Computed values

HSE predicts that praseodymium osmium bromide (Pr6OsBr10) (space group P-1) (remark: 4f levels left out) has a calculated minimum direct energy gap of 0.56 eV.
r²SCAN+rVV10 predicts that Cs6CdCl8 (space group Fm-3m) has a calculated minimum direct energy gap of 4.49 eV.
HSE gives aluminum titanium oxide (AlTi3O6) (space group R-3) a calculated minimum direct energy gap of 2.29 eV.
r²SCAN+rVV10 gives Na8Ti8S31 (space group P1) a calculated minimum direct energy gap of 1.23 eV.
HSE predicts that CaO6ScTiY (space group Pc) has a calculated minimum direct energy gap of 4.83 eV and a calculated energy gap including spin-orbit interaction of 4.83 eV.
HSE gives CsKLi4SSe2 (space group P4/nmm) a calculated minimum direct energy gap of 2.77 eV, a calculated energy gap including spin-orbit interaction of 2.62 eV, a mass per unit volume of 3.10 g/cm^3 and an energy relative to the most stable decomposition products of 44 meV/atom.
HSE gives tellurium trioxide (space group Pnma) a calculated minimum direct energy gap of 2.95 eV and a calculated energy gap including spin-orbit interaction of 2.93 eV. When TeO3 (VF3-type rhombohedral (phase I, beta-TeO3), R-3c) is measured, the band gap is 3.25 eV (powder).
PBE0 predicts that La2GaAlO6 (space group R-3) has a calculated minimum direct energy gap of 6.70 eV, a calculated energy gap including spin-orbit interaction of 6.63 eV and a mass per unit volume of 6.92 g/cm^3.
HSE predicts that CsLa2PS2 (space group P63/mmc) has a calculated minimum direct energy gap of 2.05 eV and a calculated energy gap including spin-orbit interaction of 1.69 eV.
HSE predicts that calcium nickel oxide (Ca4Ni3O10) (space group P21/c) has a calculated minimum direct energy gap of 2.31 eV.
HSE gives Ag2HfO6Te (space group P-31c) a calculated minimum direct energy gap of 1.84 eV.
HSE gives gallium aluminum oxide (GaAlO3) (space group R3c) a calculated minimum direct energy gap of 5.97 eV and a calculated energy gap including spin-orbit interaction of 5.87 eV. In experiments on GaAlO3 (alloy, R-3c), the band gap is 6.45 eV (film, XPS energy-loss onset).